First-principles data

Within DFT (r2SCAN), Nb2TiWO8 (space group Cm) (at 3 GPa) (remark: doubtful: the cells may differ in a second way, such as a distortion that only some of them made, so their differences needn't come from the stated change) is found to have a lattice constant a of 12.41 Å, a lattice constant b of 3.978 Å, a lattice constant c of 6.337 Å, a density of 6.070 g/cm³, a mean distance to the nearest neighbour of 1.909 Å and a shortest distance from W to its first shell of neighbours of 1.903 Å. AgAlTe2 (space group Amm2) was studied in PBE+D3(BJ), where its lattice constant a equals 3.907 Å, its lattice constant b equals 3.896 Å, its lattice constant c equals 13.70 Å, its density equals 6.213 g/cm³, its mean distance to the nearest neighbour equals 2.768 Å and its shortest distance from Ag to its first shell of neighbours equals 2.820 Å. As measured, MoSeS (P3m1) has an optical gap of 1.68 eV (film, 1 layer, photoluminescence). MoSeS (space group C2/m) (+2% biaxial strain in the (100) plane) was studied in r2SCAN+D3(BJ), where its computed band gap equals 0.72 eV. fluorite PrO2 (space group Fm-3m) (at 4 GPa) was studied in DFT (PBEsol), where its magnetic moment equals 0.33 μB/atom. Within DFT-LDA, Ge2SbGaTe5 (space group P3m1) (+1.6% biaxial strain in the (0001) plane, other dimensions held) is found to have a density of states within about 0.2 eV of the Fermi level of 0.281 states/eV per atom. Within DFT (PBEsol), GeSiCSn (space group Pmm2) (at 20 GPa) is found to have a volume of 15.2 Å³/atom. Within PET-OMat-S+D3(BJ) (machine-learned potential), InGa3N4 (space group P-4m2) is found to have a bulk modulus of 160 GPa. Measurements on InTe (Fm-3m) find a volume of 29.22 Å³/atom (diffraction). Within PET-OMat-S (machine-learned potential), TlSe-type InTe is found to have a volume of 33.8 Å³/atom. Within DFT-LDA, GeSc2TiO6 (space group R3) (+2% biaxial strain in the (0001) plane, other dimensions held) is found to have a mean in-plane stress, positive in tension of 8.322 GPa. TiNiAl2 (space group P3m1) was studied in SevenNet-l3i5 (machine-learned potential), where its bulk modulus equals 114 GPa. Within PBE+D3(BJ), W3MoSe6Te2 (space group Pm) (-2.4% biaxial strain in the (001) plane) is found to have a longest distance from Se to its first shell of neighbours of 2.531 Å and a strain normal to the (001) plane of 1.040 %. TaVO4 (space group Pmn21) was studied in DFT (PBEsol), where its computed band gap equals 0.00 eV.